Computed values

Task: estimate the HSE06 with independent particles result for Ba3O6Se [C2/m] (wavelength: 193).
Answer: linear absorption coefficient at a wavelength of 193 nm from HSE06 hybrid-functional bands 22.81 per μm, independent-particle optical dielectric constant from the HSE06 band structure 3.64 and V_d (HSE06 bands) 43.2

As measured, MnF2 (P42/mnm) has an electronic permittivity of 2.25 (rutile, single crystal, along c, infrared reflectivity).
Q: What does HSE06 with independent particles give for rutile MnF2 [P42/mnm] (wavelength: 193)?
A: The linear absorption coefficient at a wavelength of 193 nm from HSE06 hybrid-functional bands is 1.77 per μm, the independent-particle optical dielectric constant from the HSE06 band structure is 2.18 and the V_d (HSE06 bands) is 71.9.

Task: estimate the HSE06 with independent particles result for Ba2MgMoO6 [Fm-3m] (wavelength: 193).
Answer: linear absorption coefficient at a wavelength of 193 nm from HSE06 hybrid-functional bands 37.80 per μm, independent-particle optical dielectric constant from the HSE06 band structure 4.64 and V_d (HSE06 bands) 18.5

Q: What does HSE06 with independent particles give for Br4CuMn [I-4] (wavelength: 193)?
A: The linear absorption coefficient at a wavelength of 193 nm from HSE06 hybrid-functional bands is 35.953 per μm and the independent-particle optical dielectric constant from the HSE06 band structure is 3.74.